At the revPBE level, PbSiGe2 (P-4m2) shows a density of states within about 0.4 eV of the Fermi energy of 0.112 states/eV per atom.
At the LDA level, CuCo<sub>2</sub>BiO<sub>4</sub> (#12) (under 20 GPa pressure) shows a volume per atom of 10.0 Å3/atom.
According to PET-OMat-S (machine-learned potential), ThPt2Ge2 (P4/nmm) has a lowest q = 0 optical phonon frequency ν<sub>opt</sub> (minus sign if imaginary) of 19.35 cm^-1.
At the PBE0@PBE level, Li<sub>2</sub>SrGeS<sub>4</sub> (#121) ((001) biaxial strain, ε = +0.8%) shows a calculated direct band gap of 3.854 eV. In experiments on unstrained Li2SrGeS4 (I-42m), the band gap is 3.75 eV (powder, optical absorption edge).
At the r²SCAN level, VCr<sub>2</sub>O<sub>6</sub> (#113) shows a density of states within about 0.4 eV of the Fermi energy of 0.241 states/eV per atom, a near-E<sub>F</sub> spin polarization of 96.25 % and a largest local spin magnetic moment μ<sub>spin</sub> of 2.462 μ_B.
According to PBE0+D4, LiCuIn<sub>2</sub>Se<sub>4</sub> (#82) has a calculated band gap E<sub>g</sub> of 2.01 eV. Measurements on LiCuIn2Se4 (alloy, I-42d) find a band gap of 1.5 eV.
At the HSE06 level, In2Ga3P5 (C2) shows a calculated direct band gap of 1.895 eV. In experiments on Ga0.6In0.4P (alloy, F-43m), the optical gap is 1.85 eV (approximate, 3.5-4 nm film made by ion implantation on GaP(111), optical absorption).
According to optB86b-vdW, TaSnTe<sub>4</sub> (#10) has a density of states within about 0.2 eV of the Fermi energy of 0.400 states/eV per atom.
According to TPSS, BiFeO3 (R3m) has a density of states within about 0.2 eV of the Fermi energy of 0.475 states/eV per atom, a near-E<sub>F</sub> spin polarization of -49.75 % and a largest local spin magnetic moment μ<sub>spin</sub> of 3.950 μ_B. Experiment gives BiFeO3 (perovskite, R3c) an ordered moment of 3.7 μB (for Fe, neutron diffraction).
According to r2SCAN+rVV10, demicheleite-(Cl) (BiSCl) (Pnma) (-4.5% uniaxial strain along [010]) has an electron effective mass m* of 0.64 m0.
According to GGA-PBEsol, Nb<sub>2</sub>CN (#166) ((10-10) biaxial strain, ε = -1%) has a density of states within about 0.2 eV of the Fermi energy of 0.317 states/eV per atom, a mean Fermi speed of 7.389 10⁵ m/s, a ΔE vs. the undeformed cell of 4.589 meV atom⁻¹ and a mean in-plane normal stress in the tension-positive convention of -6.491 GPa.
According to GFN1-xTB (tight binding), SiC7 (P-43m) (+1.6% biaxial strain in the (001) plane) has a volume per atom of 7.1 Å3/atom.
According to rVV10, WReS<sub>3</sub>Te (#11) has an incompressibility of 47 GPa.
At the PET-OMat-S (machine-learned potential) level, IrPtCu<sub>6</sub> (#187) shows an incompressibility of 175 GPa.
According to r²SCAN, Pt has a density of states within about 0.2 eV of the Fermi energy of 1.753 states/eV per atom and a mean Fermi speed of 4.271 10⁵ m/s.
According to GGA-PBEsol, SnSi<sub>3</sub>C<sub>4</sub> (#215) (ε_[111] = -0.8%, uniaxial) has a directionally averaged hole effective mass (harmonic mean) of 0.616 m0, a ΔE vs. the undeformed cell of 1.019 meV atom⁻¹ and a uniaxial tensile stress (negative in compression) of -3.465 GPa.